Crystal  Symmetry  Case  Method  Result  measured
Lu2TaBiO8  C2  -  r2SCAN meta-GGA  ρ 9.786 g/cm^3; mean NN distance 2.009 Å; lattice parameter a 7.131 Å; b-axis length 10.91 Å; lattice parameter c 5.134 Å; β (conventional cell) 132.5 deg  -
ZrNb  P4/nmm  -  r2SCAN meta-GGA  ρ 7.419 g/cm^3; mean NN distance 2.901 Å; lattice parameter a 3.377 Å; lattice parameter c 7.226 Å; avg. NN distance at the Nb site (13 neighbors) 3.076 Å  -
MgSm2Y  P4mm  -  GGA-PBEsol  ρ 5.609 g/cm^3; mean NN distance 3.351 Å; lattice parameter a 3.696 Å; lattice parameter c 8.971 Å; avg. NN distance at the Sm site (12 neighbors) 3.597 Å  -
CuPN2  I-42d  -  GGA-PBEsol  ρ 5.370 g/cm^3; mean NN distance 1.758 Å; lattice parameter a 4.417 Å; lattice parameter c 7.769 Å; avg. NN distance at the Cu site (4 neighbors) 2.063 Å  a = 4.503, c = 7.616 Å (powder X-ray diffraction)
AlLa2Y  I-4m2  -  r2SCAN meta-GGA  ρ 5.495 g/cm^3; mean NN distance 3.450 Å; lattice parameter a 4.879 Å; lattice parameter c 9.997 Å; avg. NN distance at the Al site (12 neighbors) 3.478 Å  -
Cs2Au2ZnHgTe4  C222  -  r2SCAN meta-GGA  ρ 6.477 g/cm^3; mean NN distance 2.912 Å; lattice parameter a 7.033 Å; b-axis length 14.59 Å; lattice parameter c 7.177 Å; average distance from Hg to its 4 nearest neighbors 2.874 Å  -
cadmium selenide (CdSe)  Fm-3m  -2% biaxial strain in the (001) plane  GGA-PBEsol  ρ 7.310 g/cm^3; mean NN distance 2.757 Å; shortest Cd–X distance (X in the first shell) 2.757 Å; longest center-to-vertex distance in the Cd coordination polyhedron 2.859 Å; out-of-plane strain normal to (001) 1.604 %  unstrained CdSe (cadmoselite, wurtzite type, P63mc): density 5.66 g/cm³ (X-ray density)
MoIr2  Cmcm  -  r2SCAN meta-GGA  ρ 18.29 g/cm^3; mean NN distance 2.692 Å; lattice parameter a 8.289 Å; b-axis length 4.839 Å; lattice parameter c 4.350 Å; avg. NN distance at the Ir site (12 neighbors) 2.737 Å  -
Hf3VPt4  I4mm  -  r2SCAN meta-GGA  ρ 16.15 g/cm^3; mean NN distance 2.685 Å; lattice parameter a 4.869 Å; lattice parameter c 11.85 Å; average distance from Hf to its 10 nearest neighbors 2.913 Å; average distance from V to its 10 nearest neighbors 2.882 Å  -
Cu3Ir  I4/mmm  -  r2SCAN meta-GGA  ρ 12.94 g/cm^3; mean NN distance 2.582 Å; lattice parameter a 3.685 Å; lattice parameter c 7.235 Å; avg. NN distance at the Ir site (12 neighbors) 2.590 Å  -
Ti2TaRh3  P4/mmm  -  r2SCAN meta-GGA  ρ 10.80 g/cm^3; mean NN distance 2.680 Å; lattice parameter a 2.912 Å; lattice parameter c 10.61 Å; avg. NN distance at the Ta site (12 neighbors) 2.853 Å  -
CoNiIn2  P4/mmm  -  r2SCAN meta-GGA  ρ 9.491 g/cm^3; mean NN distance 2.701 Å; lattice parameter a 3.135 Å; lattice parameter c 6.183 Å; avg. NN distance at the In site (12 neighbors) 2.839 Å  -